First-principles data

At the optPBE-vdW level, CrZrTaC3 (space group Imm2) shows a net magnetic moment μ of 0.33 μB/atom. According to PBEsol+SOC, MnPd4Cu3 (space group P4/mmm) has a net magnetic moment μ of 0.57 μB/atom. According to OFR2, MnCo2 (space group Fd-3m) has a net magnetic moment μ of 2.36 μB/atom. According to DFT (r2SCAN), Ru2NiPt8Au (space group Pmm2) (m/n superlattice, m = 1, n = 1) has a net magnetic moment μ of 0.55 μB/atom. At the DFT (PBEsol) level, Ba2Co3Rh3Pb4 (space group P6/mmm) (m/n superlattice, m = 1, n = 1) (remark: doubtful) shows a net magnetic moment μ of 0.10 μB/atom. According to LAK, inverse Heusler Fe2CoSi (space group F-43m) has a net magnetic moment μ of 1.46 μB/atom. Experiment gives Fe2CoSi (F-43m) a saturation moment per atom of 1.22 μB (polycrystal, 5 K, SQUID magnetometry at 5 T). At the optB86b-vdW level, Ta8MnFeP2 (space group P422) (m/n superlattice, m = 1, n = 1) shows a net magnetic moment μ of 0.08 μB/atom. At the DFT (PBEsol) level, Na2TiAlTe4 (space group P-3m1) (m/n superlattice, m = 2, n = 2) shows a net magnetic moment μ of 0.11 μB/atom. At the DFT (PBEsol) level, TiCo3 (space group I4/mmm) (remark: doubtful) shows a net magnetic moment μ of 0.14 μB/atom. At the DFT (PBEsol) level, Co2CuSn (space group Amm2) shows a net magnetic moment μ of 0.28 μB/atom. According to OFR2, SmOBr (space group P4/nmm) has a net magnetic moment μ of 1.67 μB/atom. At the hybrid DFT (HSE06) level, Fe6Al2N (space group P4/mmm) shows a net magnetic moment μ of 1.36 μB/atom. At the BEEF-vdW level, Sc4Os3Ru3Co2 (space group R-3m) (2 + 2 superlattice) shows a net magnetic moment μ of 0.12 μB/atom. At the DFT-LDA level, Fe4Al3Si (space group P4/mmm) shows a net magnetic moment μ of 0.15 μB/atom. According to DFT (r2SCAN), Co2PtPdCuSi (space group P-4m2) (m/n superlattice, m = 4, n = 4) has a net magnetic moment μ of 0.41 μB/atom. At the TASK level, Dy2VAsO8 (space group I-4m2) (m/n superlattice, m = 1, n = 1) shows a net magnetic moment μ of 0.83 μB/atom. At the AM05+U level, UOTe (space group P4/nmm) shows a net magnetic moment μ of 0.67 μB/atom. According to DFT (r2SCAN), L10 NiFe (space group P4/mmm) has a net magnetic moment μ of 1.76 μB/atom. When Fe0.5Ni0.5 (alloy, Fm-3m) is measured, the saturation moment per atom is 1.69 μB (experimental value quoted from Swartzendruber et al.). At the PBEsol+SOC level, HfTaMn2 (space group P4/mmm) shows a net magnetic moment μ of 0.11 μB/atom. At the DFT (r2SCAN) level, Mn2FeIr2CoAlGa (space group Pmm2) (1 + 1 superlattice) shows a net magnetic moment μ of 1.41 μB/atom. At the PBEsol+SOC level, Rh3Co (space group Pm-3m) shows a net magnetic moment μ of 0.68 μB/atom. According to DFT (PBEsol), LaMn2 (space group Fd-3m) (remark: not the ground state) has a net magnetic moment μ of 1.33 μB/atom. According to DFT (r2SCAN), Mn4Al2InGa (space group P4/mmm) (2 + 2 superlattice) has a net magnetic moment μ of 1.63 μB/atom. At the rev-vdW-DF2 level, ordered Hf0.5Ti0.5I2.5Br0.5 (space group Cm) (m/n superlattice, m = 1, n = 1) (remark: doubtful: the k-mesh, or the interpolation on it, may be too coarse) shows a net magnetic moment μ of 0.10 μB/atom.